Pt<sub>2</sub>Se (P4/nmm) by r2SCAN+rVV10 → atomic volume 17.7 Å³/atom
rhombohedral Al<sub>4</sub>C<sub>3</sub> (R-3m) by r2SCAN+rVV10 → atomic volume 11.4 Å³/atom; vs experiment: volume = 11.42 Å³/atom (diffraction)
CrSn (R3) by r2SCAN meta-GGA → net magnetic moment μ 0.00 Bohr magnetons per atom
FeRh<sub>2</sub> (I4/mmm) by PBEsol+DMFT at 600 K with a fixed double counting → relative DMFT spectral weight of the magnetic ions at the poorer gap edge (taken as 0 for no gap or a gap set by a wide band) 0.00 %, average long-lived magnetic moment of the Fe atoms from DMFT 2.32 Bohr magnetons
Hf<sub>2</sub>TaFe<sub>8</sub>Al (P-4m2), (100) slab by r2SCAN meta-GGA → surface energy σ 2.49 J/m^2
La6TaWReO15 (Pmmm), no spin by r2SCAN meta-GGA → mass density 7.40 g/cm^3, cohesive energy (E<sub>coh</sub>) 6.99 eV atom⁻¹
CuAuTa2Se5 (C2/m) by r2SCAN+rVV10 → net magnetic moment μ 0.00 Bohr magnetons per atom
CoTe2 (P-3m1), (0001) surface, no spin by r2SCAN+rVV10 → work function Φ 5.11 eV